Calculated properties

In experiments on V3Ge (Pm-3n), the volume is 13.61 Å³/atom (diffraction). According to optB86b-vdW, A15 V₃Ge has a cell volume per atom of 13.2 Å³ per atom.